Computed values

1. rhombohedral WTiCV in R3m: DFT (PBE) formation energy from the elements -0.21 eV per atom
2. rhombohedral CdGa5P4 in R3m: DFT-LDA mean atomic volume 20.7 Å^3/atom
3. monoclinic WPt6Al6 in Cm, biaxially strained by -3% in the (001) plane: PET-OMat-S (machine-learned potential) strain energy per atom 12.23 meV atom⁻¹, mean in-plane normal stress in the tension-positive convention -0.222 GPa
4. monoclinic In4Al2As3Sb3 in C2: r2SCAN+rVV10 (remark: doubtful: it includes the strain energy of another functional's geometry) formation energy from the elements -0.31 eV per atom
5. trigonal In4TeSeS2 in P3m1: PET-MAD-S 1.6+D3(BJ) (machine-learned potential) stiffness matrix element C44 9.49 GPa
6. monoclinic GeSi5N8 in Pm, (100)-plane biaxial strain: -3.6%, cell clamped out of plane: DFT (PBEsol) lowest q = 0 optical phonon frequency ν_opt (minus sign if imaginary) 126.0 cm⁻¹, relative permittivity ε_r (electronic contribution, averaged over directions) 4.346, long-wavelength refractive index n_∞ averaged over polarisation directions 2.085
7. tetragonal BaAl2Te4 in I422: SCAN mean atomic volume 35.8 Å^3/atom [measured: BaAl2Te4 (P4/nbm): volume = 34.77 Å³/atom (diffraction)]
8. orthorhombic W3MoSe8 in Cmcm: optB88-vdW theoretical E_gap 0.90 eV
9. orthorhombic Ta2CrC3 in Immm: SevenNet-0 (machine-learned potential) modulus of rigidity (Hill average) 117.5 GPa, aggregate Young's modulus Y (VRH) 311.3 GPa, ν_VRH 0.325, aggregate compressional wave velocity V_P 6.203 km/s, aggregate shear-wave velocity V_S 3.161 km/s, Debye temperature (elastic) 480.2 K
10. rhombohedral Ga4AsSb3 in R3m: DFT (PBEsol) mean atomic volume 27.1 Å^3/atom
11. SrYCoO4 in Cmcm, Amm2 order with 78% unlike pairs: vdW-DF-cx theoretical E_gap 0.00 eV
12. monoclinic LiBeN in P21/c: SevenNet-l3i5+D3(BJ) (machine-learned potential) formation energy from the elements -1.00 eV per atom
13. orthorhombic Te2SO9 in Cmmm, pressurized to 16 GPa: DFT (PBE) lattice parameter a 6.832 Å, lattice constant b 11.59 Å, c-axis length 3.667 Å, mass density 4.934 g cm⁻³, avg. NN distance r_NN 1.750 Å, shortest Te–X distance (X in the first shell) 1.833 Å
14. L12 Ni3Fe in Pm-3m: EAM (force field) mean atomic volume 11.1 Å^3/atom [measured: volume = 11.14 Å³/atom (diffraction)]
15. orthorhombic WMo2Si6 in C222, biaxially strained by -0.75% in the (010) plane: HSEsol theoretical smallest valence-to-conduction band gap at the same k-point 1.088 eV
16. cubic Ni3Pd in Fm-3m, pressurized to 4 GPa: DFT (PBE) lowest q = 0 optical phonon frequency ν_opt (minus sign if imaginary) 174.5 cm⁻¹
17. monoclinic Pt3NiSi4 in Pm: DFT (PBEsol) mean atomic volume 14.1 Å^3/atom
18. antiperovskite Ca3NBi in Pm-3m: DFT-LDA mean atomic volume 22.1 Å^3/atom [measured: volume = 23.36 Å³/atom (diffraction)]
19. delafossite copper(I) aluminate in R-3m: r2SCAN+rVV10 theoretical smallest valence-to-conduction band gap at the same k-point 2.861 eV
20. orthorhombic TiPtSi4 in Amm2, in the TiNiSi4 lattice: DFT-LDA DOS near E_F (about ±0.2 eV) 0.545 states/eV per atom
21. rhombohedral CaZn3O4 in R3m, uniaxial strain ∥ [11-20]: -3.6%: SevenNet-l3i5 (machine-learned potential) strain energy per atom 5.239 meV atom⁻¹, longitudinal stress in uniaxial tension (+) or compression (−) -3.527 GPa
22. rhombohedral MgZnHfSiO6 in R3: MACE-MPA-0 (machine-learned potential) formation energy from the elements -2.76 eV per atom
23. orthorhombic CsAuO in Cmcm: DFT (PBEsol) (remark: without LO-TO splitting) highest-frequency Γ mode without LO–TO splitting 530 cm⁻¹
24. cubic Cs2AgBiCl6 (caesium silver bismuth chloride) in Fm-3m, in the Cs2AgInCl6 lattice: MACE-MPA-0 (machine-learned potential) (remark: without LO-TO splitting) highest-frequency Γ mode without LO–TO splitting 287 cm⁻¹ [measured: unstrained Cs2AgBiCl6 (Fm-3m): highest zone-centre phonon = 280 cm⁻¹ (single crystal, Raman spectroscopy at 532 nm)]